Simulation summary

compound & space group & case & theory & remark & result & experiment \\
\hline
ZrPtAs$_{2}$Cl$_{2}$ & P2/m, monoclinic & at 3 GPa & GGA-PBE & - & DOS near E$_{F}$ (about ±0.2 eV) 0.388 states/eV per atom & - \\
ordered In$_{1.5}$Ga$_{0.5}$Se$_{3}$ & R3, rhombohedral & - & GGA-PBE & doubtful & DOS near E$_{F}$ (about ±0.2 eV) 0.033 states/eV per atom & - \\
ScAg$_{2}$Mg & Fm-3m, cubic & - & revTPSS & - & DOS near E$_{F}$ (about ±0.2 eV) 0.668 states/eV per atom; average Fermi velocity 5.245 10⁵ m/s & - \\
manganese distannide (MnSn$_{2}$) & I4/mcm, tetragonal & - & revTPSS & - & DOS near E$_{F}$ (about ±0.2 eV) 0.487 states/eV per atom; spin polarization near E$_{F}$ -29.58 %; maximum local spin moment 2.334 μ_B & ordered moment = 2.33 μB (for Mn, neutron diffraction) \\
ZrMoS4 & P-6m2 & -1.6% uniaxial strain along [0001] & PW91 & doubtful & DOS near E$_{F}$ (about ±0.2 eV) 0.182 states/eV per atom & - \\
CsCl-type YCu & - & at 3 GPa & GGA-PBEsol & - & DOS near E$_{F}$ (about ±0.2 eV) 0.572 states/eV per atom; average Fermi velocity 5.939 10⁵ m/s; direction-averaged Drude plasma frequency 5.351 eV; mean ρ$_{0}$ × λ over crystal directions 10.82 10⁻¹⁶ Ω m² & - \\
Li3Al & I4/mmm & - & rSCAN & - & DOS near E$_{F}$ (about ±0.2 eV) 0.359 states/eV per atom; average Fermi velocity 7.388 10⁵ m/s & - \\
MnZnAsF & P3m1, trigonal & at 6 GPa & GGA-PBE & - & DOS near E$_{F}$ (about ±0.2 eV) 0.302 states/eV per atom; average Fermi velocity 3.860 10⁵ m/s; spin polarization near E$_{F}$ -24.69 %; maximum local spin moment 3.941 μ_B & - \\
AuAlSn$_{2}$ & P-3m1, trigonal & on the lattice of AuInSn2 & r²SCAN & - & DOS near E$_{F}$ (about ±0.2 eV) 0.379 states/eV per atom; average Fermi velocity 9.681 10⁵ m/s & - \\
PbMoO$_{3}$ & Pm-3m, cubic & at 20 GPa & WC & - & DOS near E$_{F}$ (about ±0.2 eV) 0.357 states/eV per atom & - \\
TiZr$_{2}$TaSi$_{4}$ & Pmm2, orthorhombic & - & GGA-PBEsol & - & DOS near E$_{F}$ (about ±0.2 eV) 0.572 states/eV per atom & - \\
Co$_{2}$Cu & I4/mcm, tetragonal & - & GGA-PBEsol & - & DOS near E$_{F}$ (about ±0.2 eV) 1.107 states/eV per atom; spin polarization near E$_{F}$ -70.36 %; maximum local spin moment 1.699 μ_B & - \\
bcc ruthenium & - & - & GGA-PBEsol & - & DOS near E$_{F}$ (about ±0.2 eV) 1.924 states/eV per atom; average Fermi velocity 3.733 10⁵ m/s & - \\
NbSSe & - & sheet & GGA-PBE & - & DOS near E$_{F}$ (about ±0.2 eV) 0.940 states/eV per atom & - \\
IrAgCd$_{4}$Al$_{2}$ & R3m, rhombohedral & - & GGA-PBE & - & DOS near E$_{F}$ (about ±0.2 eV) 0.370 states/eV per atom & - \\
MoCu & P4/nmm, tetragonal & on the lattice of TiCu & WC & - & DOS near E$_{F}$ (about ±0.2 eV) 0.652 states/eV per atom; average Fermi velocity 3.622 10⁵ m/s & - \\
CoAgAl$_{2}$ & P4/mmm, tetragonal & on the lattice of CoCuAl2 & DFT-LDA & - & DOS near E$_{F}$ (about ±0.2 eV) 0.510 states/eV per atom; average Fermi velocity 4.771 10⁵ m/s; spin polarization near E$_{F}$ -11.03 %; maximum local spin moment 0.200 μ_B & - \\
HfZrN2 & P4/mmm & -2% uniaxial strain along [100] & r²SCAN & - & DOS near E$_{F}$ (about ±0.2 eV) 0.296 states/eV per atom; average Fermi velocity 10.42 10⁵ m/s; total energy per atom referenced to zero strain 5.475 meV per atom; applied uniaxial stress (σ > 0 for tension) -7.593 GPa & - \\
delta-Ni2Al3 & P-3m1 & - & revPBE & - & DOS near E$_{F}$ (about ±0.2 eV) 0.276 states/eV per atom & - \\
ZrNbN$_{2}$ & P4/mmm, tetragonal & +1% biaxial strain in the (001) plane & GGA-PBE & - & DOS near E$_{F}$ (about ±0.2 eV) 0.468 states/eV per atom; total energy per atom referenced to zero strain 4.043 meV per atom; mean in-plane normal stress in the tension-positive convention 5.739 GPa & - \\
RuIrCo & Imm2, orthorhombic & -2.4% uniaxial strain along [001] & optB88-vdW & - & DOS near E$_{F}$ (about ±0.2 eV) 1.160 states/eV per atom; average Fermi velocity 3.746 10⁵ m/s; spin polarization near E$_{F}$ -13.94 %; maximum local spin moment 0.635 μ_B & - \\
LiYAgP$_{2}$ & Pmmm, orthorhombic & +2% uniaxial strain along [010], other dimensions held & optB88-vdW & - & DOS near E$_{F}$ (about ±0.2 eV) 0.362 states/eV per atom & - \\
rock-salt scandium monosulfide & Fm-3m, cubic & - & GGA-PBE & - & DOS near E$_{F}$ (about ±0.2 eV) 0.544 states/eV per atom; average Fermi velocity 7.107 10⁵ m/s & - \\
RuIr & R-3m, rhombohedral & - & vdW-DF & - & DOS near E$_{F}$ (about ±0.2 eV) 1.019 states/eV per atom; average Fermi velocity 6.489 10⁵ m/s & - \\
niobium diselenide (NbSe$_{2}$) & - & two-dimensional structure & WC & - & DOS near E$_{F}$ (about ±0.2 eV) 0.904 states/eV per atom & - \\
niobium dioxide (NbO$_{2}$) & Fm-3m, cubic & at 6 GPa & optB88-vdW & - & DOS near E$_{F}$ (about ±0.2 eV) 1.171 states/eV per atom; average Fermi velocity 1.851 10⁵ m/s & - \\
Pd3CuSn4 & P-3m1 & on the lattice of Au3CuSn4 & r²SCAN & - & DOS near E$_{F}$ (about ±0.2 eV) 0.505 states/eV per atom & - \\
PdNi$_{3}$Si$_{4}$ & Pm, monoclinic & +1.5% biaxial strain in the (001) plane, other dimensions held & WC & - & DOS near E$_{F}$ (about ±0.2 eV) 0.265 states/eV per atom & - \\
NiCoSi$_{4}$ & R-3m, rhombohedral & on the lattice of RuCoSi4 & GGA-PBE & - & DOS near E$_{F}$ (about ±0.2 eV) 0.247 states/eV per atom & - \\
Ag$_{2}$ZnPbS$_{4}$ & I-42m, tetragonal & +1.2% biaxial strain in the (100) plane & GGA-PBE & doubtful & DOS near E$_{F}$ (about ±0.2 eV) 0.250 states/eV per atom & - \\
rock-salt zirconium nitride & - & - & WC & doubtful & DOS near E$_{F}$ (about ±0.2 eV) 0.317 states/eV per atom & - \\
ZrCrN$_{2}$ & P-3m1, trigonal & on the lattice of ZrMoN2 & GGA-PBEsol & - & DOS near E$_{F}$ (about ±0.2 eV) 0.561 states/eV per atom; average Fermi velocity 2.536 10⁵ m/s; spin polarization near E$_{F}$ 4.09 % & - \\